DFT results

Calculations on trigonal aluminum titanium carbide (Al₄TiC₄) [P-3m1, #164] (under uniaxial strain of +3% in the [1-100] direction, other dimensions fixed) with PBE yield a N(E) within ~0.4 eV of EF of 0.151 states/eV per atom, a strain-induced change in total energy of 9.944 meV atom⁻¹ and an axial stress under uniaxial loading (tensile positive) of 9.501 GPa.
With MACE-MPA-0 (machine-learned potential), we obtain for GaTa [Cmmm] (-3% uniaxial strain along [010]) a strain-induced change in total energy of 1.163 meV atom⁻¹ and an axial stress under uniaxial loading (tensile positive) of -0.529 GPa.
With LDA, we obtain for CsPbSnI5 [Fmmm] a V/N of 37 Å³/atom.
With PBEsol, we obtain for monoclinic In₄P₃As [Cm, #8] (biaxial ε∥ = +0.5%, (001) plane) a V/N of 26 Å³/atom.
Calculations on cubic perovskite strontium cobaltate (spins antiparallel between neighbouring (001) planes) with PBE yield a V/N of 11 Å³/atom. In the lab, SrCoO3 (Pm-3m) shows a volume of 11.23 Å³/atom (diffraction).
Calculations on hexagonal zirconium silver antimonide (Zr₅AgSb₃) [P6₃/mcm, #193] with AM05 yield a N(E) within ~0.4 eV of EF of 0.656 states/eV per atom.
Calculations on La2PbSnO6 [R-3] with MACE-MPA-0 (machine-learned potential) yield a polycrystalline shear modulus in the Voigt-Reuss-Hill approximation of 37.81 GPa, an aggregate Young's modulus Y (VRH) of 98.59 GPa, a second-order elastic constant C11 of 172.3 GPa, a second-order elastic constant C12 of 93.18 GPa, a second-order elastic constant C13 of 39.99 GPa and a second-order elastic constant C33 of 106.5 GPa.
With PBE, we obtain for orthorhombic rubidium lithium tantalum oxide (RbLiTa₂O₆) [Amm2, #38] a V/N of 13 Å³/atom.
With PBE, we obtain for hexagonal Co₂AgCu intermetallic [P-6m2, #187] a mass density of 9.162 g/cm3, an a-axis lattice constant of 2.624 angstrom, a c-axis length of 8.794 angstrom and an average nearest-neighbor distance at the 12-coordinate Cu site of 2.587 angstrom.
With PET-OMat-S (machine-learned potential), we obtain for tetragonal Pt₅Rh₃ intermetallic [I4/mmm, #139] (biaxial ε∥ = +1%, (001) plane) a V/N of 15 Å³/atom.
With r2SCAN, we obtain for TiRuO3 [R3c] (+2% uniaxial strain along [0001], other dimensions held) a ⟨dNN⟩ of 1.973 angstrom, a shortest center-to-vertex distance in the Ti coordination polyhedron of 1.949 angstrom and a longest Ti bond length in the first coordination shell of 2.129 angstrom.
Calculations on monoclinic Cd₃SSeTe [Cm, #8] with PET-OMAD-S+D3(BJ) (machine-learned potential) yield a V/N of 28 Å³/atom.